{"compound": "monoclinic Na2ZrCl6", "method": "DFT-HSE06", "calculated least direct gap [eV]": 4.94}
{"compound": "RbCaAs", "space_group": "P4/nmm, tetragonal", "method": "DFT (LDA)", "density [g/cm³]": 3.44}
{"compound": "YCuTe2", "space_group": "P6_3mc, hexagonal", "method": "r2SCAN+rVV10", "formation energy [eV/atom]": -1.04}
{"compound": "Li2CaSnSe4", "space_group": "I-42m, tetragonal", "method": "r2SCAN, for one domain at 0 K", "size of the longitudinal piezoelectric coefficient d along c [pC/N]": 0.0}
{"compound": "PtB", "space_group": "P63/mmc", "method": "DFT-PBEsol", "calculated band gap [eV]": 0.00}
{"compound": "Cs2PtP2", "space_group": "Cmcm, orthorhombic", "system": "temperature: 300", "method": "Boltzmann equation in PET-MAD, on a structure that the potential relaxed and DFT didn't", "mean lattice thermal conductivity at 300 K by the Boltzmann equation in a learned potential [W/(m K)]": 0.51, "lattice thermal conductivity in its best direction at 300 K by the Boltzmann equation in a learned potential [W/(m K)]": 0.60, "lattice thermal conductivity in its worst direction at 300 K by the Boltzmann equation in a learned potential [W/(m K)]": 0.37, "ratio of the best direction's lattice thermal conductivity to the worst's at 300 K by the Boltzmann equation in a learned potential": 1.61, "mean lattice thermal conductivity with one isotope of each element at 300 K by the Boltzmann equation in a learned potential [W/(m K)]": 0.51, "mean width of the phonons, as a share of their frequency, at 300 K by the Boltzmann equation in a learned potential [%]": 6.3}
{"compound": "HoAu3", "space_group": "Pmmn, orthorhombic", "experiment": "volume = 19.13 Å³/atom (diffraction)", "method": "DFT-r2SCAN", "volume [Å³/atom]": 19.5}
{"compound": "PbI4", "space_group": "I4/mmm, tetragonal", "method": "rev-vdW-DF2", "volume [Å³/atom]": 41.3}